Crystal, Space group, Case, Method, Remark, Result, expt.
Ta5W6Mo, Immm, -, SevenNet-0 (machine-learned potential), -, lowest q = 0 optical phonon frequency ν_opt (minus sign if imaginary) 48.95 cm-1, -
Ag2In2S5Zn, "Cm, no. 8", "(010)-oriented surface, 4.0-Å-thick slab", PBEsol+D3, doubtful: it includes the strain energy of another functional's geometry, specific surface energy 0.57 J/m², -
As4BrKO6, "P6/mmm, no. 191", -, r2SCAN meta-GGA, -, a-axis lattice constant 5.267 Å; lattice constant c 9.029 Å, "a = 5.26, c = 8.97 Å (diffraction)"
Al2InP2Sb, "Cm, no. 8", "P-site Se (next to 3 Al and 1 In), 1 of 12 replaced", HSE06 hybrid DFT, -, calculated widest DOS gap near the Fermi level EF 1.609 eV; calculated energy gap between occupied and unoccupied states 0.000 eV, -
MgCr6P4, P-6m2, "neutral Cr-on-P antisite (6-fold site), 33-atom cell, from the pure elements", DFT-LDA, doubtful: it includes the strain energy of another functional's geometry, formation energy 3.41 eV, -
ordered TaW0.5Mo0.5P2, "P-6m2, no. 187", "(11-20)-oriented surface, 4.9-Å-thick slab", r2SCAN+rVV10, -, vacuum work function 4.62 eV, -
Ga4In2P5Sb, "Cm, no. 8", "Ga-site Pb (site 4 of 4), 1 of 12 replaced", WC, doubtful: it includes the strain energy of another functional's geometry, substitutional energy 1.82 eV, -
TaPt, Pmma, "neutral Pt-on-Ta antisite (site 1 of 2), 24-atom cell, Ta-rich", GAM, doubtful: it includes the strain energy of another functional's geometry, formation energy 1.02 eV, -
VHf2TaC4, R-3m, -, r2SCAN+SOC, -, DOS within ~0.4 eV of EF 0.322 states/eV per atom, -
Ag3MnS4, "I-42m, no. 121", -, SevenNet-0 (machine-learned potential), -, incompressibility 62 GPa, -
AlLa2Si, "P21/m, no. 11", "(110)-oriented surface, 10.0-Å-thick slab", r2SCAN meta-GGA, -, nearest-neighbor distance averaged over all atoms 2.783 Å; extent of the slab's atomic coordinates along the surface normal 9.521 Å; separation of the closest pair of atoms 2.496 Å, -
BaMnN3, Cmcm, "(100) surface, 8.3 Å film", r2SCAN meta-GGA, -, vacuum work function 3.67 eV, -
CCuNb2, "P63/mmc, no. 194", "(11-20)-oriented surface, 4.7-Å-thick slab", N12, -, calculated bandgap energy 0.00 eV, -
Ca4Cd3CuO8, "I4/mmm, no. 139", -, PBEsol+DMFT, -, maximum dynamically screened moment of a d shell in the paramagnetic state 0.775 μ_B; largest equal-time local magnetic moment of any d shell 0.922 μ_B, -
AgInMgSe3, "Cm, no. 8", -, TASK, -, calculated bandgap energy 1.40 eV, -
Ir6RhV, "P4/mmm, no. 123", "neutral Ir-on-vanadium antisite, supercell of 32 atoms", HSE06 hybrid DFT, -, DOS within ~0.4 eV of EF 0.725 states/eV per atom, -
Al2La6O, "Fm-3m, no. 225", "neutral La interstitial, relative to the pure elements, supercell of 36 atoms", r2SCAN+D3(BJ), doubtful: it includes the strain energy of another functional's geometry, formation energy 1.42 eV, -
In2GaAl2B3P8, P222, -, MACE-MPA-0 (machine-learned potential), -, aggregate compressional wave velocity VP 6.094 km/s; polycrystalline shear wave velocity 3.196 km/s; Debye temperature from elastic wave velocities 403.8 K, -
CuHfTi, "I4mm, no. 107", "(110)-oriented surface, 10.7-Å-thick slab", vdW-DF2, doubtful: it includes the strain energy of another functional's geometry, specific surface energy 1.69 J/m², -
C2CaRhRu, "I-4m2, no. 119", -, HSE06 hybrid DFT, -, calculated bandgap energy 0.00 eV, -
Ag3Pd, "Pmmn, no. 59", "(100)-oriented surface, 4.7-Å-thick slab", PET-OMat-S (machine-learned potential), -, specific surface energy 0.86 J/m², -
AuCu6Sn5, "P-6m2, no. 187", "Cu-site Pt (site 1 of 3), 1 of 18 replaced", DFT-LDA, doubtful: it includes the strain energy of another functional's geometry, substitutional energy -1.19 eV, -
GeO3Zn, "Pnma, no. 62", "Ge-site B, 12.5% B substitution", HSE06 hybrid DFT, -, a-axis lattice constant 4.995 Å; b-axis length 7.324 Å; lattice constant c 5.098 Å; average of the 6 shortest interatomic distances from the doping site 1.885 Å; change in cell volume per atom 0.823 %, -
Pd4PtRh, "C2/m, no. 12", "(001)-oriented surface, 12.6-Å-thick slab", HSE06 hybrid DFT, -, vacuum work function 4.87 eV, -